First-principles data

compound  symmetry  case  method  average volume per atom [Å³/atom]  observed
HfNbCSb  P63mc  -  HSE06  16  -
tetragonal Pb1 Si5 Sn2  #111  uniaxially strained by -2.25% along [001]  GFN1-xTB (tight binding)  27  -
tetragonal Ag1 As1 In2 S2  #119  at 1 GPa  LDA  24  -
SrGe2  I41/amd  -  r2SCAN  25  SrGe2 (P-3m1): volume 25.11 Å³/atom (diffraction)
monoclinic Bi1 S6 Sb3  #8  -  PET-OMAD-S+D3(BJ) (machine-learned potential)  23  -
cubic CsYbCl$_3$  -  -  BLYP+D3(BJ)  32  -
Y2In2Se3S3  Cm  -  r2SCAN+D3(BJ)  27  -
monoclinic Mg1 Se7 Y4  #8  uniaxially strained by +3% along [010]  MACE-MPA-0 (machine-learned potential)  26  -